Computed values

At the GGA-PBE level, LiHV2O6 (#146) (remark: without LO-TO splitting) shows a highest zone-center phonon of 1209 cm⁻¹.

At the EAM (force field) level, CuTi (#166) (remark: doubtful: it relaxed to a cell whose proportions differ from the given one's by over 8%; without LO-TO splitting) shows a highest zone-center phonon of 283 cm⁻¹.

At the GGA-PBEsol level, WTiAs2 (#44) ((010) plane strained biaxially by +1%) (remark: without LO-TO splitting) shows a highest zone-center phonon of 332 cm⁻¹.

According to PET-OMAD-S (machine-learned potential), Sc2AsN (#8) (remark: without LO-TO splitting) has a highest zone-center phonon of 584 cm⁻¹.

According to GGA-PBE, Y2GaInN4 (I-4m2) (on the lattice of Y2ScInN4) (remark: without LO-TO splitting) has a highest zone-center phonon of 443 cm⁻¹.

According to PBE+D3(BJ), Bi2La (#65) (remark: without LO-TO splitting) has a highest zone-center phonon of 126 cm⁻¹.

Experimentally, unstrained WS2 (P63/mmc) has a highest zone-centre phonon of 438.3 cm⁻¹ (powder, 300 K, infrared reflectance). According to PBE+D3(BJ), WS2 (P63/mmc) (+3.6% biaxial strain in the (0001) plane, other dimensions held) (remark: without LO-TO splitting) has a highest zone-center phonon of 418 cm⁻¹.

According to PBE+D3(BJ), ordered W0.5Mo0.5S1.5Se0.5 (#156) (ε_biax = +1% in the (0001) plane, all other strains zero) (remark: without LO-TO splitting) has a highest zone-center phonon of 438 cm⁻¹.

At the DFT-LDA level, Zn2HgPSb (#99) (remark: without LO-TO splitting) shows a highest zone-center phonon of 258 cm⁻¹.

According to GGA-PBEsol, B2 RuSi (using the RuAl cell parameters) (remark: without LO-TO splitting) has a highest zone-center phonon of 176 cm⁻¹.

At the PET-OMat-S (machine-learned potential) level, ZnCd2CuO4 (#156) (remark: without LO-TO splitting) shows a highest zone-center phonon of 521 cm⁻¹.

At the optB88-vdW level, ScGaSe2Te (R3m) (remark: without LO-TO splitting) shows a highest zone-center phonon of 258 cm⁻¹.

According to rigid-ion Morse (force field), ordered Zn2Sn0.5Si0.5O4 (#216) (remark: without LO-TO splitting) has a highest zone-center phonon of 918 cm⁻¹.

According to PET-OMat-S (machine-learned potential), ZrC (#186) (using the SnC cell parameters) (remark: without LO-TO splitting) has a highest zone-center phonon of 628 cm⁻¹.

At the EAM (force field) level, CoAg2Al (R-3m) (remark: without LO-TO splitting) shows a highest zone-center phonon of 261 cm⁻¹.

At the GGA-PBE level, LaAlO3 (I4/mcm) (+1% biaxial strain in the (001) plane) (remark: without LO-TO splitting) shows a highest zone-center phonon of 721 cm⁻¹.